Simulation summary

wurtzite-stannite CdCu2GeS4 by PBE => mean atomic volume 20 Å³ per atom [lab value: volume = 19.85 Å³/atom (diffraction)]
HoB2 [P6/mmm] by PBE => a-axis lattice constant 3.281 angstrom, length of lattice vector c 3.835 angstrom [lab value: a = 3.273 Å (AlB2 type)]
orthorhombic VCuLiO4 by HSEsol => static relative permittivity 12 [lab value: static permittivity = 7.4 (single crystal, along a, 2 K, linear background of quasi-static polarisation loops)]
EuK2SiSe5 [P21/c] by LAK => magnetization M 0.8 μB/atom
perovskite SnBaO3 by r²SCAN => rigidity modulus μ of the isotropic aggregate 103 GPa, aggregate Young's modulus 253 GPa, orientation-averaged Poisson's ratio 0.234, C11 292 GPa, C12 91.5 GPa, C13 91.5 GPa [lab value: shear modulus = 99.9 GPa (cubic, ceramic), Young's modulus = 244 GPa (cubic, ceramic), Poisson's ratio = 0.22 (cubic, ceramic)]
Cr2GeC MAX phase [P63/mmc] by HSEsol => E_form 0.0 eV atom⁻¹
PbF2 [Fm-3m] by vdW-DF3-opt2 (remark: without LO-TO splitting) => ω_max(Γ) 248 cm-1 [lab value: highest zone-centre phonon = 257 cm⁻¹ (300 K, Raman scattering)]
alpha-BeCl2 by r2SCAN0 => computed direct band gap 9.32 eV
rock-salt RbBr [Fm-3m] by HSE06 => frequency of the q = 0 transverse optical mode 79.6 cm-1 [lab value: zone-centre TO phonon = 88 cm⁻¹ (infrared reflectivity oscillator fit)]
In2EuAs2 [P63/mmc] by PBE => E_form -0.6 eV atom⁻¹
chalcostibite CuSbS2 by B3LYP => computed band gap 1.8 eV [lab value: band gap = 1.5 eV (direct, p-type)]
foordite (Nb2SnO6) by revPBE => mean atomic volume 14 Å³ per atom [lab value: volume = 12.87 Å³/atom (diffraction)]
Tl2TeI6 [P21/c] by HSE06 => E_form -0.4 eV atom⁻¹
c-Hf3N4 by revTPSS => rigidity modulus μ of the isotropic aggregate 155 GPa, aggregate Young's modulus 388 GPa, orientation-averaged Poisson's ratio 0.250, C11 473 GPa, C12 152 GPa, C13 152 GPa
hcp Tc by vdW-DF3-opt2 => rigidity modulus μ of the isotropic aggregate 144 GPa, aggregate Young's modulus 375 GPa, orientation-averaged Poisson's ratio 0.300, C11 509 GPa, C12 237 GPa, C13 188 GPa [lab value: shear modulus = 123 GPa (hcp, polycrystal, 298 K), Young's modulus = 322 GPa (hcp), Poisson's ratio = 0.31 (hcp)]
Mo2BC [Cmcm] by vdW-DF-cx => E_form -0.3 eV atom⁻¹
B2 IrLu by PBEsol => E_form -0.9 eV atom⁻¹ [lab value: formation enthalpy = -171 kJ/mol (298 K, high temperature calorimetry)]
CdCl2 [R-3m], r2SCAN+rVV10 optimized structure by G₀W₀@r2SCAN, plus r2SCAN's shift by spin-orbit coupling => computed band gap 5.9 eV [lab value: band gap = 6.4 eV (single crystal, near-normal-incidence reflectance)]
ZnEu2Ge2OS6 [P-421m] by optB86b-vdW => a-axis lattice constant 9.330 angstrom, length of lattice vector c 6.099 angstrom [lab value: a = 9.397, c = 6.159 Å (powder XRD)]
GaF3 [R-3c], at the r2SCAN geometry by HSE06 with spin-orbit coupling => computed band gap 7.8 eV [lab value: band gap = 9.8 eV]
alpha-Cr2O3 by HSE06+D3 => E_form -2.4 eV atom⁻¹ [lab value: formation enthalpy = -1134.7 kJ/mol (eskolaite, 298 K)]
Ba4Ag3Ge20 [Pm-3n] by vdW-DF2 => sound velocity, longitudinal 3.24 km/s, vT 1.54 km/s, characteristic Debye temperature Θ 170 K [lab value: Debye temperature = 240 K (type-I clathrate, diffraction, single-crystal XRD ADPs)]
PbFeO4B [Pnma] by vdW-DF2 => m_spin(Fe) 3.43 μB
BaSn2S5 [Pccn], on the r2SCAN+rVV10 structure by DD-r2SCANH with spin-orbit coupling => computed direct band gap 2.96 eV
rock-salt BaSe [Fm-3m] by PBE+D3 (remark: of the electrons alone, at long wavelengths) => refraction index 2.31, birefringence 0.000 [lab value: refractive index = 2.268 (cubic, at 589 nm, 298 K)]
Pb5Ge3O11 [P3] by BLYP => rigidity modulus μ of the isotropic aggregate 17.5 GPa, aggregate Young's modulus 42.8 GPa, orientation-averaged Poisson's ratio 0.226, C11 55.7 GPa, C12 20.5 GPa, C13 8.6 GPa [lab value: shear modulus = 23.82 GPa (trigonal, single crystal, 298 K, Hill average of single-crystal constants, adiabatic, ultrasonic pulse), Poisson's ratio = 0.249 (trigonal, single crystal, 298 K, Hill average of single-crystal constants, adiabatic, ultrasonic pulse), C11 = 67.8 GPa (298 K, ultrasonic pulse superposition), C12 = 25.2 GPa (298 K, ultrasonic pulse superposition), C13 = 18.9 GPa (298 K, ultrasonic)]
rhombohedral PbCs4Br6 by revPBE+D3 => mean atomic volume 44 Å³ per atom [lab value: volume = 42.84 Å³/atom (diffraction)]
corundum-type Nb2Co4O9 by PBEsol => m_spin(Co) 2.26 μB [lab value: ordered moment = 2.82 μB (trigonal corundum-derived, for Co, 5 K, single crystal neutron diffraction)]
orthorhombic FeLuO3 by HSE06+D3 (remark: in its own antiferromagnetic order) => magnetization M 0.0 μB/atom [lab value: saturation moment per atom = 0.0108 μB (orthoferrite, in a saturating field, weak ferromagnetic moment of canted antiferromagnet)]
chalcopyrite SnZnP2 [I-42d] by HSE06 (remark: the highest of several in any direction) => νLO(Γ) 368 cm-1
Fe2BaSe3 [Pnma] by PBE+U => mean atomic volume 27 Å³ per atom [lab value: volume = 25.21 Å³/atom (300 K, diffraction)]
hexagonal InSc3 by r2SCAN+D3 => E_form -0.4 eV atom⁻¹